{"compound": "ordered Cs0.5K0.5O", "space_group": "C2/c, #15", "method": "SCAN+rVV10", "formation energy from the elements [eV per atom]": -1.24}
{"compound": "germanium dioxide (GeO2)", "space_group": "Ima2, #46", "system": "+1% uniaxial strain along [100]", "method": "r2SCAN+SOC", "volume [Å^3/atom]": 19.1, "experiment": "unstrained GeO2 (P42/mnm): volume 9.22 Å³/atom (diffraction)"}
{"compound": "Ba2IrZnN", "space_group": "P4/mmm, #123", "system": "+2% uniaxial strain along [110], other dimensions held", "method": "rev-vdW-DF2", "computed electronic band gap [eV]": 0.00}
{"compound": "KRhSe2", "space_group": "R-3m, #166", "system": "on the lattice of RbRhSe2", "method": "r²SCAN", "nearest-neighbor distance averaged over all atoms [Å]": 2.749, "mean bond length between the K site and its 6 nearest neighbours [Å]": 3.336}
{"compound": "In3AlN3Sb", "space_group": "Cm, #8", "method": "r2SCAN-L", "density of states within about 0.2 eV of the Fermi energy [states/eV per atom]": 0.047}
{"compound": "cadmium selenide (CdSe)", "space_group": "P63/mmc, #194", "method": "LDA", "density of states within about 0.2 eV of the Fermi energy [states/eV per atom]": 0.077}
{"compound": "Cd3SnSe4", "space_group": "I-42m", "system": "+2% uniaxial strain along [100], other dimensions held", "method": "HSE06", "remark": "without LO-TO splitting", "highest Γ-point phonon frequency [cm^-1]": 164}
{"compound": "Mn4Pd3Pt", "space_group": "P4/mmm, #123", "method": "HSE06", "remark": "not the ground state", "volume [Å^3/atom]": 15.5}
{"compound": "CaPtAsN", "space_group": "P4/nmm, #129", "method": "PBEsol", "lowest zone-center optical phonon frequency (negative if imaginary) [cm^-1]": -60.28}
{"compound": "ordered CaAs0.5P3.5", "space_group": "P1, #1", "method": "r²SCAN", "formation energy from the elements [eV per atom]": -0.57}
{"compound": "MgFeO4", "space_group": "Pnc2", "method": "TM", "volume [Å^3/atom]": 9.9}
{"compound": "BaSrScNbO6", "space_group": "Cm, #8", "method": "r²SCAN", "volumetric mass density [g cm⁻³]": 5.611, "nearest-neighbor distance averaged over all atoms [Å]": 2.141, "a [Å]": 9.981, "lattice parameter b [Å]": 5.771, "lattice parameter c [Å]": 5.781, "lattice parameter β (conventional cell) [°]": 125.3}
{"compound": "Na3ReO4", "space_group": "I-42m", "method": "MACE-MPA-0 (machine-learned potential)", "C44 [GPa]": 11.67, "Poisson's ratio (Voigt–Reuss–Hill average)": 0.318, "longitudinal acoustic velocity (polycrystalline average) [km/s]": 3.782, "vt (polycrystal) [km/s]": 1.955, "Debye temperature from elastic constants [K]": 266.1}
{"compound": "CaMgAg4Se8", "space_group": "I-4", "method": "r²SCAN", "ω_max(Γ) of the simulation cell [cm^-1]": 243.4}
{"compound": "ordered In0.5Ga1.5O3", "space_group": "Cm, #8", "method": "r²SCAN", "computed electronic band gap [eV]": 2.59, "experiment": "In0.5Ga1.5O3 (alloy): band gap 4.55 eV (film)"}
{"compound": "Sc5N4", "space_group": "R-3m, #166", "method": "r²SCAN", "remark": "doubtful: it includes the strain energy of another functional's geometry", "formation energy from the elements [eV per atom]": -1.96}
{"compound": "AuSbS2", "space_group": "Pnma, #62", "method": "rVV10", "harmonic average of the effective mass of holes over crystal directions [m_0]": 0.950}
{"compound": "Pt5Ga", "space_group": "P-62m, #189", "method": "r2SCAN-L", "density of states within about 0.2 eV of the Fermi energy [states/eV per atom]": 1.052}
{"compound": "GaAl3Sb3As", "space_group": "Pmm2", "system": "+1.5% biaxial strain in the (100) plane", "method": "BEEF-vdW", "remark": "without LO-TO splitting", "highest Γ-point phonon frequency [cm^-1]": 323}
{"compound": "γ-Ba4Ta2O9", "space_group": "P63/m, #176", "method": "r2SCAN50", "computed electronic band gap [eV]": 8.66}
{"compound": "Ti4PtAg", "space_group": "P4/mmm", "method": "HSE06", "density of states within about 0.2 eV of the Fermi energy [states/eV per atom]": 0.427}
{"compound": "GaF3", "space_group": "R-3c", "method": "SCAN", "remark": "doubtful: it includes the strain energy of another functional's geometry", "formation energy from the elements [eV per atom]": -2.84, "experiment": "formation enthalpy -1175 kJ/mol, or -3.045 eV/atom"}
{"compound": "BaLa2Ru", "space_group": "R3m, #160", "method": "rev-vdW-DF2", "density of states within about 0.2 eV of the Fermi energy [states/eV per atom]": 0.790, "average Fermi velocity [10⁵ m/s]": 2.539}
{"compound": "YScAsTe", "space_group": "R3m, #160", "method": "r²SCAN", "density of states within about 0.2 eV of the Fermi energy [states/eV per atom]": 0.529, "average Fermi velocity [10⁵ m/s]": 3.602, "unscreened plasma energy averaged over polarisation directions [eV]": 2.908, "Drude plasma frequency for light polarized in the basal plane [eV]": 3.413, "ħω_p,c [eV]": 1.440, "bulk resistivity × MFP, directional mean [10⁻¹⁶ Ω m²]": 23.09}